First-principles data

At the r2SCAN level, Ga2Sb3N4As (Imm2) shows a volume of 18 Å³ per atom.
At the PBE level, CaV2O6 (C2/m) (at 1.5 GPa) (remark: doubtful) shows an electron effective mass of 5.88 electron masses.
According to PBE, YScAl2O6 (P-3m1) (remark: without LO-TO splitting) has a highest zone-center phonon of 792 cm⁻¹.
According to PBE, Cs2CuAlBr6 (Fm-3m) (remark: without LO-TO splitting) has a highest zone-center phonon of 230 cm⁻¹.
At the PET-MAD-S 1.6 (machine-learned potential) level, YSc6InN8 (C2/m) (at 12 GPa) shows a volume of 11 Å³ per atom.
According to PBE+D4, Ga4N3P (Imm2) has a volume of 14 Å³ per atom.
At the PBE level, pyrite iron disulfide shows a lattice constant a of 5.403 Å, a density of 5.051 g/cm³ and a mean distance to the nearest neighbour of 2.216 Å. Experiment gives it a = 5.42 Å (C2 (pyrite type), diffraction) and a density of 5 g/cm³ (pyrite).
According to HSE06@PBE, β-NaFeO2-type zinc germanium nitride has a calculated band gap of 3.3 eV. In the lab, it shows a band gap of 3.3 eV (approximate value).
At the WC level, RuCo2Si6 (Immm) shows a density of states within about 0.2 eV of the Fermi level of 0.439 states/eV per atom.
At the LDA level, Mn3FeSi4 (R3) shows a lattice constant a of 6.255 Å, a lattice constant c of 7.625 Å, a density of 6.420 g/cm³, a mean distance to the nearest neighbour of 2.244 Å, a shortest distance from Mn to its first shell of neighbours of 2.251 Å and a longest distance from Mn to its first shell of neighbours of 2.724 Å.
According to PET-OMAD-S (machine-learned potential), γ-TiCu (P4/nmm) (at 4 GPa) has a volume of 13 Å³ per atom. Measurements on TiCu (P4/nmm) at ambient pressure find a volume of 14.22 Å³/atom (diffraction).
At the MACE-MPA-0 (machine-learned potential) level, Sr2PtO2S2 (Imm2) shows a volume of 20 Å³ per atom.
At the MS2 level, cubic germanium telluride shows a volume of 25 Å³ per atom. Measurements on GeTe (Fm-3m) find a volume of 26.81 Å³/atom (diffraction).
At the HSE06+D3(BJ) level, GeSi6C7 (R3m) (+0.5% uniaxial strain along [11-20]) shows a calculated smallest direct gap of 4.093 eV.
According to HSE06@PBE, ordered Hf0.5Zr0.5O2 (P-4m2) (+2.4% shear strain between [001] and [110]) has a calculated band gap of 6.3 eV.
According to PBE, β-sodium disulfide (P63/mmc) (at 2 GPa) has a lowest optical phonon at the zone centre (negative if imaginary) of 69.74 cm⁻¹, a mean electronic relative permittivity of 4.248 and a long-wavelength refractive index (mean over directions) of 2.061.
At the r²SCAN+rVV10 level, In2Ga2AlP5 (R3m) shows an electron effective mass of 0.13 electron masses.
According to PBEsol, Ta2InSnS4 (P-6m2) has a density of 7.366 g/cm³, a mean distance to the nearest neighbour of 2.540 Å, a lattice constant a of 3.285 Å, a lattice constant c of 34.92 Å and a mean distance from the In site to its 2 nearest neighbours of 2.827 Å.
According to MACE-MPA-0 (machine-learned potential), ordered Mg0.375Cd0.125Zn0.5O (Pm) has a formation energy of -1.9 eV per atom.
At the SevenNet-l3i5 (machine-learned potential) level, ordered Na0.5Li0.5YS2 (Cm) (remark: without LO-TO splitting) shows a highest zone-center phonon of 316 cm⁻¹.
According to HSE06, a 2D sheet of GeBi2S2Te2 (remark: doubtful: the step to a band edge, which was taken from another method's bands, may not hold here) has an electron affinity of 5.1 eV.
At the PBE+D3(BJ) level, W3MoS4Se4 (Cm) (+0.8% biaxial strain in the (100) plane) shows a calculated smallest direct gap of 1.373 eV.
According to r2SCAN, MnCoPd3Pt3 (Pmm2) has a density of states within about 0.2 eV of the Fermi level of 0.726 states/eV per atom, a spin polarisation near the Fermi level of -21.35 % and a largest spin moment on one atom of 4.108 μB.
At the GFN1-xTB (tight binding) level, Ga5AlP3As3 (Pm) (+3.6% biaxial strain in the (010) plane, other dimensions held) shows an energy relative to the unstrained cell of 25.78 meV/atom and a mean in-plane stress, positive in tension of 4.612 GPa.